Simulation summary

We ran DFT-r2SCAN on HfGa (Cmcm) and found that its cell volume per atom is 18.5 Å³ per atom. Experimentally, HfGa (Pbcm) has a volume of 18.35 Å³/atom (diffraction).

We ran r2SCAN+rVV10 on RbLuMnSe3 (Cmcm) and found that its theoretical Eg^dir is 2.18 eV.

When MgH(BH4) (I2_12_12_1) is calculated with DFT-r2SCAN, the ρ is 0.61 g/cc, the energy relative to competing phases is 29 meV atom⁻¹ and the cohesive energy Ec is 3.02 eV atom⁻¹.

We ran DFT-r2SCAN on BaBiO(BO3) (C2/m) and found that its cell volume per atom is 15.6 Å³ per atom.

When Ta4WGe3 (I4/mcm) is calculated with DFT-r2SCAN, the cell volume per atom is 16.2 Å³ per atom.

When SrNi2In3 (P6/mmm) is calculated with DFT-PBE, the theoretical bandgap is 0.00 eV.

We ran DFT-PBE on NaB2F7 (Pnn2) and found that its cell volume per atom is 18.4 Å³ per atom.

We ran r2SCAN+U on ZnCo(SeO3)2 (P2_1/c) (remark: the magnetic order is undecided) and found that its magnetic moment is 0.30 Bohr magnetons per atom.

We ran DFT-r2SCAN on TlCrS2 (R3m) and found that its ρ is 6.42 g/cc and its cohesive energy Ec is 3.71 eV atom⁻¹.

We ran DFT-r2SCAN on LaNiAsO6 (P312) and found that its bulk modulus B is 167 GPa.

When Sr3NiInO6 (R-3c) is calculated with DFT-r2SCAN, the cell volume per atom is 13.5 Å³ per atom.

When PrBe2Si2 (I4/mmm) is calculated with DFT-PBE, the G-modulus is 32.8 GPa and the elastic modulus (E) is 88 GPa.

When Cs2PtSn (Cmcm) is calculated with DFT-r2SCAN, the cell volume per atom is 44.4 Å³ per atom.

When CuF3 (R-3c) is calculated with DFT-HSE06, the cell volume per atom is 11.4 Å³ per atom.

When BaLaAuSn (F-43m) is calculated with DFT-PBE, the ρ is 7.61 g/cc, the energy relative to competing phases is 98 meV atom⁻¹, the cohesive energy Ec is 3.76 eV atom⁻¹ and the density of states at the Fermi level is 0.07 per eV per atom.

When Zr3N2Se2Br2 (P-3m1) is calculated with r2SCAN+rVV10, the cell volume per atom is 21.2 Å³ per atom.

We ran DFT-r2SCAN on Ta2O3Br4 (I4_132) and found that its ΔEf is -1.97 eV atom⁻¹.

When NiGeTeO6 (R3) is calculated with DFT-r2SCAN, the theoretical bandgap is 0.91 eV.

When Cr3O4 (I4_1/amd) is calculated with r2SCAN+U, the site magnetic moment (max.) is 3.02 μ_B and the magnetisation μ0M is 0.00 T.

When NdIrGe (Pnma) is calculated with DFT-PBE, the cell volume per atom is 20.2 Å³ per atom.

When Cu9O8 (Cmmm) is calculated with DFT-r2SCAN, the ΔEf is -0.68 eV atom⁻¹.

We ran r2SCAN+rVV10 on CuCoSe2Br4 (C2) and found that its cell volume per atom is 24.4 Å³ per atom.

When Fr2CdNiF6 (P6_3/mmc) is calculated with r2SCAN+U, the ΔEf is -2.64 eV atom⁻¹.

We ran DFT-r2SCAN on Li2Cu2ZnTe3 (P63mc) and found that its ρ is 5.73 g/cc, its energy relative to competing phases is 35 meV atom⁻¹ and its cohesive energy Ec is 2.98 eV atom⁻¹.